GFN1-xTB (tight binding) predicts that 3R-WS2 (shear strain of +4.5% between the [1-100] and [11-20] directions) (remark: doubtful) has an electron effective mass of 0.91 electron masses.
PET-MAD-S 1.6 (machine-learned potential) gives phi-AgIn2 (I4/mcm) (-0.75% uniaxial strain along [001]) an energy relative to the unstrained cell of 0.219 meV/atom and a uniaxial stress, positive in tension of -0.425 GPa.
GGA-PBEsol predicts that tetragonal Co5Al4 (I4/mmm) ((001) plane strained biaxially by -1.5%) has an energy relative to the unstrained cell of 4.365 meV/atom and a mean in-plane stress, positive in tension of -3.678 GPa.
r²SCAN gives trigonal Co2AuCu2In (P3m1) a magnetic moment of 0.49 μB per atom.
HSE gives double perovskite Ba2MnWO6 (Fm-3m) (remark: not the ground state) a largest spin moment on one atom of 4.196 μB. Experimentally, it has an ordered moment of 4.5 μB (for Mn, give or take 0.1, at 2 K, by neutron diffraction, on a powder).
HSE12s gives L12 TiPd3 (Pm-3m) (-3.6% uniaxial strain along [111], other dimensions held) a density of states within about 0.2 eV of the Fermi level of 0.234 states/eV per atom and a mean Fermi velocity of 5.370 10⁵ m/s.
PBEsol+DMFT gives tetragonal Mn3FePt4 (P4/mmm) (remark: not the ground state) a largest lasting moment of a d shell in the paramagnet of 3.850 μB and a largest instantaneous moment of a d shell of 3.967 μB.
MACE-MPA-0 (machine-learned potential) gives monoclinic Ir3Pt2Ni (C2/m) a shear modulus (Hill average) of 127.1 GPa, a Young's modulus (Hill average) of 335.0 GPa, a Poisson's ratio (Hill average) of 0.318, a longitudinal speed of sound in a polycrystal of 4.907 km/s, a transverse speed of sound in a polycrystal of 2.533 km/s and an elastic Debye temperature of 347.6 K.
SevenNet-l3i5 (machine-learned potential) gives hexagonal MoNi5 (P-62m) a bulk modulus of 219 GPa.
vdW-DF-C09 gives rhombohedral ordered Cd0.25Hg0.75S0.5Te0.5 (R3m) (under uniaxial strain of -1% in the [1-100] direction) a calculated band gap of 0.00 eV.
DFT-LDA gives trigonal Y2Pt4CdGa (P-3m1) a density of states within about 0.2 eV of the Fermi level of 0.440 states/eV per atom.
r²SCAN gives Zr3Cu4SiGe (P-6) a density of states within about 0.2 eV of the Fermi level of 0.348 states/eV per atom.
HSE gives orthorhombic CuCo5 (Cmmm) a magnetic moment of 1.59 μB per atom.
HSE gives orthorhombic AgCNS (Pnnm) (+1% biaxial strain in the (001) plane) a calculated band gap of 3.56 eV. In the lab, AgCNS (C2/c) shows a band gap of 3.4 eV (powder, nanostructure, diffuse reflectance).
GGA-PBEsol gives rhombohedral Ca3FeRuSe8 (R3m) a volume of 24.0 Å³ per atom.
rigid-ion Morse (force field) predicts that cubic Sr3ZnO4 (Pm-3m) has a volume of 15.6 Å³ per atom.